{"compound": "dhcp Pd", "space_group": "P63/mmc", "system": "+0.8% uniaxial strain along [11-20]", "method": "DFT-PBEsol", "frequency of the lowest Γ-point optical mode (negative values denote imaginary frequencies) [cm^-1]": 55.66}
{"compound": "Ag2HgSnS2Se2", "space_group": "No. 42", "system": "(001)-plane biaxial strain: -2.4%", "method": "DFT-r2SCAN", "length of lattice vector a [angstrom]": 8.030, "lattice constant b [angstrom]": 8.254, "lattice parameter c [angstrom]": 12.56, "calculated density [g/cm³]": 6.043, "avg. NN distance rNN [angstrom]": 2.503, "shortest Hg–neighbor distance in the first coordination shell [angstrom]": 2.586}
{"compound": "Rb2MnCl4Br2", "space_group": "No. 139", "method": "DFT-HSE06", "frequency of the lowest Γ-point optical mode (negative values denote imaginary frequencies) [cm^-1]": 25.75}
{"compound": "CsScCdF6", "space_group": "No. 149", "method": "DFT-r2SCAN", "electron effective mass m* [mₑ]": 0.68}
{"compound": "TaVNi6", "space_group": "No. 65", "method": "WC", "remark": "doubtful: it includes the strain energy of another functional's geometry", "alloy formation enthalpy from the I4/mmm parent compounds TaNi3 and VNi3 [meV per atom]": 12.42}
{"compound": "VCrC", "space_group": "No. 156", "method": "DFT-PBEsol", "remark": "without LO-TO splitting", "top zone-centre optical mode [cm^-1]": 724}
{"compound": "RbLiWO4", "space_group": "No. 82", "system": "-1.2% [001] uniaxial strain", "method": "DFT-HSE06", "length of lattice vector a [angstrom]": 5.807, "lattice parameter c [angstrom]": 7.930, "calculated density [g/cm³]": 4.226, "avg. NN distance rNN [angstrom]": 1.968, "shortest Rb–neighbor distance in the first coordination shell [angstrom]": 2.992, "distance from rubidium to the furthest atom in its first coordination sphere [angstrom]": 3.516}
{"compound": "NaAs3", "space_group": "No. 166", "method": "DFT-PBEsol", "remark": "without LO-TO splitting", "top zone-centre optical mode [cm^-1]": 344}
{"compound": "Ta3WAs4", "space_group": "No. 5", "method": "r²SCAN+SOC", "formation energy from the elements [eV/atom]": -0.44}
{"compound": "CdI2-type HfSe2", "system": "-0.8% [1-100] uniaxial strain", "method": "HSE06+D3", "computed minimum vertical band gap [eV]": 2.151, "ΔE vs. the undeformed cell [meV per atom]": 0.655, "applied uniaxial stress (σ > 0 for tension) [GPa]": -0.942, "experiment": "unstrained HfSe2 (1T, P-3m1): smallest direct gap = 2.02 eV (reflectivity)"}
{"compound": "WNi2Pt2", "space_group": "No. 12", "method": "PET-OMat-S (machine-learned potential)", "atomic volume [Å3/atom]": 13.7}
{"compound": "MgZn3S4", "space_group": "Amm2", "method": "DFT-PBEsol", "static dielectric constant": 8.5}